Computed values

Within DFT-r2SCAN, BeSc2C2 (I4/mmm) is found to have a magnetic moment per atom of 0.0 μB/atom.

Within DFT-r2SCAN, Mn4Si3 (P21/c) is found to have a magnetic moment per atom of 1.4 μB/atom.

Ga2ZnAs2 (P3m1) was studied in r2SCAN+rVV10, where its magnetic moment per atom equals 0.0 μB/atom.

Within DFT-PBEsol, Al4CoFe (P4/mmm) (remark: the magnetic order is undecided) is found to have a magnetic moment per atom of 0.1 μB/atom.

Within r2SCAN+rVV10, Sc2Ge2TeF13 (P21/c) is found to have a magnetic moment per atom of 0.0 μB/atom.

As measured, CuSeO3 (Pnma) has a saturation moment per atom of 0.14 μB (powder, magnetometry). CuSeO3 (P-1) was studied in r2SCAN+rVV10, where its magnetic moment per atom equals 0.0 μB/atom.

Within r2SCAN+U+rVV10, TiSbO5C (P21/m) is found to have a magnetic moment per atom of 0.0 μB/atom.

MoGd2O5 (P21/c) was studied in DFT-r2SCAN, where its magnetic moment per atom equals 0.0 μB/atom.

Within r2SCAN+rVV10, GeTeSe4 (C2/m) is found to have a magnetic moment per atom of 0.0 μB/atom.

LiC10 (Cmmm) was studied in DFT-r2SCAN, where its magnetic moment per atom equals 0.0 μB/atom.

Within DFT-r2SCAN, WGa2CaTe6 (P-1) is found to have a magnetic moment per atom of 0.0 μB/atom.

NbLi5O4 (P63/mmc) was studied in DFT-r2SCAN, where its magnetic moment per atom equals 0.0 μB/atom.

Within DFT-r2SCAN, Mn5Nb2Ti3 (P4/nmm) is found to have a magnetic moment per atom of 0.2 μB/atom.

Within DFT-r2SCAN, Tl4TiO4 (P-1) is found to have a magnetic moment per atom of 0.0 μB/atom.

Within DFT-r2SCAN, VMg3O4 (P2/c) is found to have a magnetic moment per atom of 0.0 μB/atom.

Co5ScSi2 (P4/mmm) was studied in DFT-PBEsol, where its magnetic moment per atom equals 0.0 μB/atom.

Zn5Te3Se2 (P1) was studied in r2SCAN+rVV10, where its magnetic moment per atom equals 0.0 μB/atom.

Ag3B7O13Cl (F-43c) was studied in DFT-r2SCAN, where its magnetic moment per atom equals 0.0 μB/atom.

Ti3HfO5 (Imm2) was studied in r2SCAN+U (remark: the magnetic order is undecided), where its magnetic moment per atom equals 0.1 μB/atom.

Within DFT-r2SCAN, Co9H5 (I4/mmm) is found to have a magnetic moment per atom of 1.0 μB/atom.

SrHgNb2O7 (Imma) was studied in DFT-HSE06, where its magnetic moment per atom equals 0.0 μB/atom.

MgB3N3Se (P-3) was studied in DFT-r2SCAN, where its magnetic moment per atom equals 0.0 μB/atom.

Within DFT-r2SCAN, SrCaFeNbO6 (C2/c) is found to have a magnetic moment per atom of 0.0 μB/atom.

Within r2SCAN+rVV10, La2FeRhTe6 (P21/c) is found to have a magnetic moment per atom of 0.0 μB/atom.

ReMoLaBaO6 (C2/m) was studied in DFT-HSE06, where its magnetic moment per atom equals 0.0 μB/atom.

Within DFT-r2SCAN, MoCo3N4 (Pmn21) is found to have a magnetic moment per atom of 0.0 μB/atom.

Within DFT-HSE06, NbPtLaO6 (P-1) is found to have a magnetic moment per atom of 0.0 μB/atom.

Within DFT-r2SCAN, ZrMgLu3N5 (Cm) is found to have a magnetic moment per atom of 0.0 μB/atom.

WTiZrS7 (P1) was studied in r2SCAN+rVV10, where its magnetic moment per atom equals 0.0 μB/atom.

Within r2SCAN+rVV10, TiO4C (P21/c) is found to have a magnetic moment per atom of 0.0 μB/atom.

Within DFT-r2SCAN, FeYN2 (Pnma) is found to have a magnetic moment per atom of 0.0 μB/atom.

Within r2SCAN+rVV10, Zn2TeS (Pna21) is found to have a magnetic moment per atom of 0.0 μB/atom.